## Co2TiGe (Fm-3m)
r2SCAN results
energy of formation: -0.50 eV/atom
measured: formation enthalpy -237.2 kJ/mol (powder, 298 K, high-temperature direct synthesis calorimetry)

## La2TeS2 (P-3m1)
r2SCAN+rVV10 results
energy of formation: -2.34 eV/atom

## ordered Sn0.7Ge0.3O2 (Cmmm)
r2SCAN results
energy of formation: -1.81 eV/atom

## Ca8Ga12O25(O2) (R3m)
HSEsol results
energy of formation: -2.37 eV/atom

## SnHPO3 (Cmce)
r2SCAN results
energy of formation: -1.62 eV/atom

## Mg2Ti3O8 (P4332)
HSE06 results
energy of formation: -3.10 eV/atom

## CaOs2Ge2 (I4/mmm)
r2SCAN results
energy of formation: -0.28 eV/atom

## Ba18Y11BiMo6O54 (C2/m)
r2SCAN results
energy of formation: -3.10 eV/atom